First-principles data

formula  symmetry  system  method  remark  result  lab value
ordered W0.25Mo0.75O3  Pm, monoclinic  +1% biaxial strain in the (001) plane  rVV10  -  a 3.946 angstrom; unit cell dimension b 3.768 angstrom; length of lattice vector c 13.94 angstrom; calculated density 5.316 g/cm3; average distance from each atom to its closest neighbor 1.786 angstrom; minimum distance from W to its nearest neighbors 1.711 angstrom  -
ScGaAl2O6  R3, rhombohedral  +1.5% uniaxial strain along [0001]  PBEsol  -  average transverse strain -0.293 %  -
MgV2O4  I41/amd, tetragonal  -  vdW-DF-cx  doubtful: differences from other cells or methods may come from unequal k-meshes, smearings or other settings  highest spin moment of any atom 1.496 Bohr magnetons  ordered moment = 0.7 μB (for V, neutron diffraction)
GeO  Cmc21  at 1 GPa  GLLB-SC  -  harmonic average of the effective mass of holes over crystal directions 1.278 m_e  -